Task: estimate the r2SCAN result for sinoite (disilicon dinitride oxide).
Answer: a 8.885 Å, unit-cell parameter b 5.501 Å, length of lattice vector c 4.856 Å, crystallographic density D_x 2.803 g/cc, average distance from each atom to its closest neighbor 1.663 Å and min. Si–1NN distance 1.625 Å
Experiment gives it a = 8.843, b = 5.473, c = 4.835 Å (diffraction, on the paper's own axes) and a density of 2.8 g/cm³ (theoretical (fully dense) density).

Q: What does MACE-MPA-0+D3(BJ) (machine-learned potential) give for monoclinic Cs2AcLaS3O in Pm?
A: The frequency of the lowest Γ-point optical mode (negative values denote imaginary frequencies) is 34.22 cm-1.

Q: What does PET-MAD-S 1.6 (machine-learned potential) give for tetragonal ordered LiSn0.5Ge0.5S2 in I-42m?
A: The cell volume per atom is 20.4 Å3/atom.

Task: estimate the PBEsol result for Be2Zr in P6/mmm.
Answer: cell volume per atom 13.3 Å3/atom

Task: estimate the PBEsol result for orthorhombic MoPt3 in Pmmn.
Answer: frequency of the lowest Γ-point optical mode (negative values denote imaginary frequencies) 90.09 cm-1

Task: estimate the HSE06 result for rhombohedral CdAlBiS in R3m (on the lattice of CdAlSbS).
Answer: calculated direct band gap 0.303 eV

Q: What does PET-OMat-S (machine-learned potential) give for TiNb4 in C2/m?
A: The cell volume per atom is 18.1 Å3/atom.

Task: estimate the PBEsol result for tetragonal Zn5AuCu2 in I4/mmm.
Answer: formation energy from the elements -0.10 eV atom⁻¹

Task: estimate the OFR2 result for Rh4NiPtAl6 in I4/mmm (remark: doubtful: it includes the strain energy of another functional's geometry).
Answer: formation energy from the elements -0.97 eV atom⁻¹

Q: What does HSE06 give for RbLiCd3O4 in Cm?
A: The crystallographic density D_x is 5.839 g/cc, the average distance from each atom to its closest neighbor is 2.180 Å, the a is 12.01 Å, the unit-cell parameter b is 3.681 Å, the length of lattice vector c is 8.708 Å and the lattice angle β of the conventional cell is 133.2 °.

Q: What does r2SCAN+D3(BJ) give for tetragonal BeZn3S4 in I-42m?
A: The m_e* is 0.24 m_0.

Q: What does PBEsol give for hexagonal Sc2AlN in P6_3/mmc?
A: The elastic stiffness constant C33 is 230.3 GPa, the elastic stiffness constant C44 is 74.72 GPa, the ν (Hill average) is 0.215, the speed of sound (longitudinal, polycrystalline) is 7.947 km s⁻¹, the S-wave velocity of the polycrystalline material is 4.790 km s⁻¹ and the Debye temperature from elastic wave velocities is 628.4 K.

Q: What does PBEsol give for cubic CrMn2Ni in Fm-3m (+3.6% biaxial strain in the (001) plane) (remark: doubtful)?
A: The crystallographic density D_x is 7.892 g/cc, the average distance from each atom to its closest neighbor is 2.473 Å, the min. Mn–1NN distance is 2.473 Å, the distance from manganese to the furthest atom in its first coordination sphere is 2.473 Å and the ε_⊥ (normal to the (001) plane) is -3.875 %.

Task: estimate the HLE17 result for orthorhombic ordered Mg0.25Zn0.75O in Cmcm.
Answer: calculated direct band gap 3.084 eV
As measured, Mg0.25Zn0.75O (alloy, wurtzite, P63mc) has a band gap of 3.8 eV (film, 300 K, optical absorption).

Q: What does PBEsol give for monoclinic ordered In0.2Ga0.4Al0.4As in Cm?
A: The formation energy from the elements is -0.33 eV atom⁻¹.

Q: What does BEEF-vdW give for CuAu-type In0.5Ga0.5P?
A: The cell volume per atom is 23.7 Å3/atom.